First-principles data

| Formula | Space group | Case | measured | Theory | Remark | Highest-frequency Γ mode without LO–TO splitting [cm⁻¹] |
|---|---|---|---|---|---|---|
| Ge4PbC3 | P3m1 | on the lattice of Ge4SnC3 | - | GFN1-xTB (tight binding) | without LO-TO splitting | 890 |
| stannite Cu2ZnSnSe4 | - | +2% biaxial strain in the (110) plane | unstrained Cu2ZnSnSe4 (I-4): highest zone-centre phonon 236 cm⁻¹ (powder, Raman) | GAM | without LO-TO splitting | 200 |
| CsRbThBaS4 | P2/m | - | - | DFT-PBEsol | without LO-TO splitting | 279 |
| SnHf2S2Se4 | C2 | - | - | rVV10 | without LO-TO splitting | 281 |
| Zr2PdAs3 | P-4m2 | - | - | hybrid DFT (HSE06) | without LO-TO splitting | 235 |
| RbAgMgCl4 | I4mm | - | - | DFT (r2SCAN) | without LO-TO splitting | 366 |
| Ba2GeTe2F2 | P-4m2 | - | - | DFT (r2SCAN) | without LO-TO splitting | 248 |
| TaNbW2Mo8 | P-1 | - | - | DFT (r2SCAN) | without LO-TO splitting | 279 |